First-principles data

BaSrGe2 (Pmc21) by DFT-HSE06 → density of states within about 0.4 eV of the Fermi level 0.283 states/eV per atom
SrBiF$_{5}$ (strontium bismuth fluoride) (C2/c), (110) slab, 8.4 Å thick film by DFT-PBEsol → electron affinity 2.04 eV
CaSn4Se6 (Cmm2), (100) surface, 8.7 Å film by DFT-HSE06 → density of states within about 0.2 eV of the Fermi level 0.283 states/eV per atom
Sr$_{9}$Sn$_{3}$O$_{2}$ (strontium tin oxide) (P$\bar{3}$m1) by MACE-MPA-0 (machine-learned potential) → energy of formation -1.21 eV/atom
BrCl$_{3}$FrK$_{2}$Rb (Pm) by DFT-r2SCAN → elastic Debye temperature 156.0 K
InGa$_{2}$AlAs$_{4}$ (indium gallium aluminum arsenide) (C2/m), point defect Cu$_{i}$ (q = 0), simulation box of 32 atoms by DFT-PBEsol → density of states within about 0.4 eV of the Fermi level 0.343 states/eV per atom
BaAgSi (barium silver silicide) (P6$_{3}$/mmc) by MS0 → density of states within about 0.2 eV of the Fermi level 0.645 states/eV per atom
Sc$_{2}$ZrPd intermetallic (P4/mmm), point defect V$_{Sc}$ (q = 0), simulation box of 32 atoms by DFT-PBEsol → density of states within about 0.4 eV of the Fermi level 1.033 states/eV per atom
ilmenite-type MgGeO3 (R-3), Au substituting for Mg, 1 in 8 by MN15-L → theoretical widest gap near the Fermi level 2.269 eV, theoretical gap between filled and empty levels 0.000 eV; vs experiment: undoped MgGeO3 (Pbca): optical gap = 5.68 eV (polycrystal, 295 K, diffuse reflectance)
Mn6Co5Pt (Immm), (001) surface, 18.2 Å film by HISS → largest spin moment on one atom 4.155 μB
SrAgP (P63/mmc), (11-20) surface, 4.4 Å film by DFT-HSE06 → theoretical smallest direct gap 1.029 eV
NiBiF5 (C2/c), Sn substituting for Bi, 1 in 4 by DFT-HSE06 (remark: not the ground state; doubtful: it includes the strain energy of another functional's geometry) → substitution energy 0.94 eV
CHf$_{6}$N$_{6}$V (I4/mmm), point defect W$_{Hf}$ (site 3 of 3), dopant: W, 8.33% by r2SCAN+SOC → density of states within about 0.4 eV of the Fermi level 0.385 states/eV per atom
BaSr intermetallic (I4$_{1}$/amd), (110) slab, 10.1 Å thick film by DFT-PBEsol → work function 2.50 eV
Ta$_{5}$VN$_{10}$ (tantalum vanadium nitride) (Amm2) by MACE-MPA-0 (machine-learned potential) (remark: doubtful: the cell and its end members may not have kept one structure) → energy of mixing from Ta3N5 and V3N5 in the Cmcm structure 9.989 meV/atom
BaZn2Al (R-3m) by SevenNet-l3i5 (machine-learned potential) → shear modulus (Hill average) 13.39 GPa, Young's modulus (Hill average) 35.62 GPa, elastic constant C11 62.38 GPa, elastic constant C12 27.70 GPa, elastic constant C13 19.63 GPa, elastic constant C33 56.97 GPa